DFT results

formula, space group, functional, remark, volume [Å³ per atom], measured
La2CeIn2, "Immm, No. 71", PET-OMat-S (machine-learned potential), doubtful: it relaxed to a cell whose proportions differ from the given one's by over 8%, 33, -
Au2CuAg3In8, "P1, No. 1", DFT (PBEsol), -, 21, -
Ga3Al2P4Sb, "R3m, No. 160", DFT (PBEsol), -, 22, -
Rh2NiAl3, "P4/mmm, No. 123", DFT (PBEsol), -, 13, -
BeAg2SnTe4, "I-42m, No. 121", PET-MAD-S 1.6 (machine-learned potential), -, 30, -
Ti5Co3Al2, P4/mmm, PET-OMat-S (machine-learned potential), -, 14, -
Cd4PdPtCu6, "R-3m, No. 166", DFT (PBEsol), -, 15, -
Cd2Zn3Te2Se3, "Cm, No. 8", r2SCAN meta-GGA, -, 27, -
HfH2Se2, C2/m, DFT (PBEsol), doubtful: it relaxed to a cell whose proportions differ from the given one's by over 8%, 22, -
Fe5AlSi4, "P4/mmm, No. 123", DFT (PBEsol), -, 10, -
Na3Cu3P2Se8, "P1, No. 1", PET-OMat-S+D3(BJ) (machine-learned potential), -, 23, -
In3Al2N2P3, Imm2, PET-OMAD-S (machine-learned potential), -, 19, -
Cd3Zn2Te5, Cm, r2SCAN meta-GGA, -, 32, -
BaYZn2Ge2, P-3m1, r2SCAN meta-GGA, -, 24, -
PbSi4, "Imm2, No. 44", DFT (PBEsol), -, 23, -
La2Sb, "I4/mmm, No. 139", PET-MAD-S 1.6 (machine-learned potential), -, 33, volume 32.32 Å³/atom (diffraction)
CuSbSe, Pmn21, DFT (PBEsol), -, 21, -
Sr2TaNbO6, "Fm-3m, No. 225", mBEEF, -, 13, -
SrRuSi2, "P2_1/m, No. 11", r2SCAN+rVV10, -, 19, -
CuAg3Mo2Te8, "F222, No. 22", r2SCAN+rVV10, -, 31, -
Zr2Ga, "P6_3/mmc, No. 194", r2SCAN+D3(BJ), -, 20, Zr2Ga (I4/mcm): volume 20.39 Å³/atom (diffraction)
Ca4FeO5, "I4/m, No. 87", DFT (PBEsol), -, 13, -
Dy2Pd2Cd, "P4/mbm, No. 127", PET-OMat-S (machine-learned potential), -, 22, -
YBiO4, "P2/c, No. 13", DFT (PBEsol), -, 13, -